First-principles data

According to SevenNet-l3i5 (machine-learned potential), Sc2In3AlN6 [Pm] (-2% uniaxial strain along [100]) has a volume of 11.8 Å^3/atom.

According to PBE+D3(BJ), Mo3ReS8 [#25] (under uniaxial strain of +3% in the [100] direction) has a volume of 17.4 Å^3/atom.

At the r2SCAN+rVV10 level, BAs [#187] shows a volume of 18.6 Å^3/atom. Experiment gives BAs (F-43m) a volume of 13.63 Å³/atom (diffraction).

At the PET-OMAD-S (machine-learned potential) level, ordered Si0.5Sn0.5 [#119] (P = 4 GPa) shows a volume of 20.1 Å^3/atom.

According to GGA-PBE, SnSi11 [#8] has a volume of 21.5 Å^3/atom.

At the SevenNet-l3i5 (machine-learned potential) level, Hf2NbVN4 [C2/m] (-0.8% uniaxial strain along [010]) shows a volume of 10.8 Å^3/atom.

According to PET-OMat-S (machine-learned potential), ordered Zr0.5Ti0.5Si2 [#22] (-0.8% (010) biaxial strain) has a volume of 15.3 Å^3/atom.

At the GGA-PBEsol level, CdInTeSe [#123] shows a volume of 25.5 Å^3/atom.

According to r2SCAN+rVV10, Pb2ZrTiO6 [#99] (-1.2% (001) biaxial strain) has a volume of 13.4 Å^3/atom.

At the PET-OMAD-S+D3(BJ) (machine-learned potential) level, NaLiTaNbO6 [#146] (-2.4% (0001) biaxial strain) shows a volume of 10.7 Å^3/atom.

At the GGA-PBEsol level, SnPb4C3Ge2 [#156] shows a volume of 21.9 Å^3/atom.

At the PET-OMAD-S (machine-learned potential) level, PbGeSi2O8 [#156] shows a volume of 20.9 Å^3/atom.

According to PBE+D3(BJ), W3MoS7Se [#156] has a volume of 17.7 Å^3/atom.

According to PET-OMAD-S (machine-learned potential), Li2SnPbI6 [#83] has a volume of 42.0 Å^3/atom.

According to PET-OMAD-S (machine-learned potential), Ge7Si [P3m1] has a volume of 22.4 Å^3/atom.

At the GGA-PBE level, ZrMoN2 [#166] shows a volume of 11.1 Å^3/atom.

According to GFN1-xTB (tight binding), ScSn3Si4 [#221] (-0.75% (001) biaxial strain) has a volume of 17.6 Å^3/atom.

At the GGA-PBEsol level, MgZn2O3 [#12] (C2/m chemical order, 50% hetero-pairs) shows a volume of 9.6 Å^3/atom.

At the GGA-PBE level, Hg3SiO5 [#129] shows a volume of 14.4 Å^3/atom.

According to GGA-PBEsol, WTa2 [#164] has a volume of 17.4 Å^3/atom.

At the SevenNet-0 (machine-learned potential) level, CuCo2O2S2 [#74] (under uniaxial strain of -0.5% in the [001] direction) (remark: doubtful: it relaxed to a cell whose proportions differ from the given one's by over 8%) shows a volume of 11.2 Å^3/atom.

At the SevenNet-0 (machine-learned potential) level, MgCd2ZnO4 [#6] shows a volume of 14.4 Å^3/atom.

At the GFN1-xTB (tight binding) level, body-centered cubic Pd shows a volume of 15.8 Å^3/atom. In the lab, Pd (Fm-3m) shows a volume of 14.75 Å³/atom (diffraction).

According to PET-OMAD-S (machine-learned potential), Pb2SSe [R-3m] has a volume of 27.1 Å^3/atom.